DFT results

| formula | symmetry | case | expt. | theory | computed E_gap [eV] |
|---|---|---|---|---|---|
| niobium disulfide | P6₃/mmc, no. 194 | NM calculation | NbS2 (2H, P63/mmc): band gap = 0 eV (a metal, no gap) | GGA-PBE | 0.00 |
| Ba₂LuFe₃O₈ | P4/mmm, no. 123 | - | - | r2SCAN+U | 1.52 |
| Ba₄FeO₅ | Cmcm, no. 63 | - | - | r2SCAN+U | 1.45 |
| elpasolite cesium sodium lanthanum chloride | Fm3̄m, no. 225 | - | - | G0W0 with spin-orbit coupling | 8.24 |
| rubidium tetrafluoroborate | P4₂/nmc, no. 137 | - | - | evGW0 | 13.32 |
| tetragonal platinum(II) sulfide | - | - | band gap = 0.64 eV (thermal gap) | HSEsol | 1.65 |
| Ga₂TiI₆ | P2₁/c, no. 14 | - | - | HSE | 1.08 |
| Ca₂ZnN₂ | I4/mmm, no. 139 | - | band gap = 1.6 eV (crystalline Ca2ZnN2, powder) | evGW0 | 2.04 |
| Na₂IrO₄ | Pbam, no. 55 | - | - | r2SCAN+rVV10 | 0.00 |
| defect pyrochlore CsTaTeO₆ | Imma, no. 74 | - | - | GGA-PBE | 2.12 |
| RbLuHfO₄ | Pbcm, no. 57 | - | - | HSEsol | 5.37 |
| pentahydrite (MgSO₄·5H₂O) | - | - | - | r2SCAN+rVV10 | 6.07 |
| RbNaPb₂Se₃ | C2, no. 5 | - | - | HSE | 1.96 |
| K₃P₇ | R3m, no. 160 | start: HSE06 | - | GW (G0W0 from HSE06) | 3.74 |
| ordered Mg₀.₈Cd₀.₂S | I4/m, no. 87 | - | - | HSEsol | 2.96 |
| Rb₂Mn₂Co₂H₁₃ | Imm2, no. 44 | - | - | r²SCAN | 0.00 |
| ordered In₀.₂Al₀.₈P | I4̄, no. 82 | - | - | r²SCAN | 2.00 |
| Na₂PtH₂ | I4/mmm, no. 139 | - | - | HSE | 0.00 |
| KNpO₃ | Pm3̄m, no. 221 | - | - | GGA-PBE | 0.00 |
| MgBeSe2 | I-42d | - | - | r²SCAN | 3.26 |
| Cs₂Rb₂OCl₂ | I4/mmm, no. 139 | - | - | r²SCAN | 1.31 |
| TlAgPb2F6 | P3m1 | - | - | GGA-PBEsol | 2.51 |
| SrY₂PdO₅ | P4/mbm, no. 127 | - | - | HSE | 4.06 |
| Ra₂CdWO₆ | I4̄2m, no. 121 | - | - | r2SCANh | 2.93 |